Calculated properties

formula & space group & system & theory & remark & theoretical band gap [eV] & lab value \\
\hline
Mn$_{2}$Zn$_{5}$(110) surface & No. 15 & film thickness 8.6 Å & HISS & not the ground state & 0.00 & - \\
AgAl$_{3}$In$_{2}$Se$_{8}$ & No. 81 & - & GW (G0W0@PBEsol) & - & 1.53 & - \\
AuPd$_{2}$Y$_{2}$(100) surface & No. 127 & film thickness 11.1 Å & hybrid DFT (HSE06) & - & 0.00 & - \\
ZrVAg2Ga4 & P4mm & - & DFT (r2SCAN) & - & 0.00 & - \\
Br$_{3}$CsMg(10$\bar{1}$0) surface & No. 194 & film thickness 13.1 Å & HISS & - & 5.90 & - \\
Al4Te3SSe2 & Cm & - & hybrid DFT (HSE06) & - & 2.14 & - \\
Ag$_{3}$BrI$_{2}$(010) surface & No. 44 & film thickness 6.7 Å & HSEsol & - & 3.06 & - \\
Ge$_{6}$NiY$_{2}$(010) surface & No. 38 & film thickness 5.9 Å & r²SCAN+SOC & - & 0.00 & - \\
SrI2 & R-3m & sheet, 1 layer & GW (G0W0@r²SCAN) & - & 7.38 & - \\
HfMoNiTi(110) surface & No. 216 & film thickness 8.8 Å & HISS & - & 0.00 & - \\
Ca2AlF8 & C2/m & (100) surface, 4.4 Å film & DFT (r2SCAN) & - & 0.00 & - \\
TiNb2C & P63/mmc & (10-10) surface, 13.3 Å film & DFT (PBEsol) & - & 0.00 & - \\
Ga$_{5}$Sr(11$\bar{2}$0) surface & No. 191 & film thickness 11.4 Å & hybrid DFT (HSE06) & - & 0.00 & - \\
Cl$_{6}$Rb$_{2}$Te(101) surface & No. 87 & film thickness 11.8 Å & DFT (PBEsol) & - & 2.61 & bulk Cl6Rb2Te (Fm-3m): optical gap = 2.38 eV (300 K, diffuse reflectance) \\
CoCu$_{3}$In$_{6}$(11$\bar{2}$0) surface & No. 156 & film thickness 8.9 Å & r²SCAN+rVV10 & - & 0.00 & - \\
Mo$_{2}$S$_{5}$SeTi & No. 8 & free-standing 2D crystal, 1L & r²SCAN+D3(BJ) & - & 0.23 & - \\